Ni11As8 (P41212): calculated and measured properties

Volume
- calculated, r2SCAN: 13.34 Å³/atom
- measured: 13.56 Å³/atom (diffraction)

Density
- calculated, r2SCAN: 8.16 g/cm³
- measured: 8.0343 g/cm³ (maucherite, X-ray density)
- measured: 8.03 g/cm³ (maucherite, calculated from X-ray cell)
- measured: 8 g/cm³ (maucherite, specific gravity of mineral)